Calculated properties

Compound	Space group	Case	Functional	Remark	Net moment [μB per atom]	experiment
FeCuAl	P4/nmm	-	optB88-vdW	-	0.65	-
Li2CrInO4	C2/m	-	TM	-	0.00	-
WMnCrAl	F-43m	-	SCAN	-	0.50	-
Sr2Mn3As2O2	I-4m2	on the lattice of Ba2Mn3As2O2	PBEsol+U	-	0.55	-
MoAu5	Cmmm	-	DFT (r2SCAN)	not the ground state	0.52	-
MoVSe4	P-6m2	-	DFT (LDA)	-	0.06	-
Cr2TiNbHf2N6	C2	-	WC	-	0.37	-
LuFeNO	P4/mmm	-	hybrid DFT (HSE06)	-	1.00	-
RuNi4	R-3m	-	HISS	doubtful: the cell isn't fully relaxed	1.00	-
Gd3AlC	Pm-3m	-1.2% biaxial strain in the (001) plane	optB88-vdW+U+SOC	-	4.23	-
CrPb2	P6222	-	r2SCAN+rVV10	not the ground state	1.45	-
Ru2CoPtNi2Al6	I4mm	-	optB88-vdW	-	0.03	-
Cu2MnI4	I-42m	on the lattice of Cu2CoI4	DFT (PBEsol)	-	0.00	-
CoPdNi2	R3m	-1.2% biaxial strain in the (0001) plane	DFT (LDA)	-	0.81	-
CoNiCu4	P4/mmm	-	DFT (PBEsol)	-	0.27	-
PtNi2	Cmcm	-	DFT (r2SCAN)	-	0.65	-
FeB-type MnB	Pnma	+1% biaxial strain in the (100) plane	DFT (PBEsol)	-	0.88	unstrained MnB (Pnma): saturation moment per atom 0.96 μB (0 K)
Co2CrS4	P-42m	-	rVV10	-	0.26	-
MoCo3	P63/mmc	on the lattice of MoRh3	DFT (r2SCAN)	doubtful	0.98	-
Co2AlSi	Fm-3m	-0.8% biaxial strain in the (110) plane	hybrid DFT (HSE06)	-	0.35	-
MnZnSi	I4/mmm	-	hybrid DFT (HSE06)	doubtful	1.20	-
NiCu3	Pm-3m	on the lattice of NiPt3	DFT (LDA)	-	0.00	-
ordered Ba0.5Ca0.5VNiSb2	C222	-	DFT (r2SCAN)	-	0.31	-
Co2MnNiB2	Fmm2	+2.25% shear strain between [001] and [100]	DFT (r2SCAN)	-	1.08	-
TiPdNiGa	F-43m	on the lattice of TiPdNiAl	AM05	-	0.00	-
Fe2Co2Al	R-3m	-	DFT (PBEsol)	-	1.49	-
TiNb2Mn3	P4/mmm	+0.5% uniaxial strain along [100]	r2SCAN+rVV10	-	0.08	-
MnAgZnIn	P4mm	-1.5% uniaxial strain along [110]	DFT (LDA)	-	0.84	-
BaMn2NAs	I4mm	-	v2-sregTM	-	0.57	-
Mn2CoGa	P4mm	-	SCAN	-	1.96	Mn2CoGa (F-43m): saturation moment per atom 0.495 μB (polycrystal, 5 K, SQUID)
L12 VPd3	-	-	r2SCAN+rVV10	-	0.35	-
θ-MnN	I4/mmm	+1.5% uniaxial strain along [110]	AM05	-	0.00	-